Zr2PdMn3Al2 [P3m1], spins ferromagnetic by DFT-HSE06 → formation enthalpy -0.28 eV atom⁻¹
W2TaS2Se2Te2 [P3m1] by r2SCAN+D3(BJ) → formation enthalpy -0.55 eV atom⁻¹
VAg4 [C2/m] by BLYP (remark: doubtful: it includes the strain energy of another functional's geometry) → formation enthalpy 0.33 eV atom⁻¹
La2Sb [I4/mmm] by DFT-PBEsol → formation enthalpy -0.93 eV atom⁻¹; vs experiment: formation enthalpy -293.8 kJ/mol, or -1.015 eV/atom (300 K, direct-reaction isoperibol calorimetry)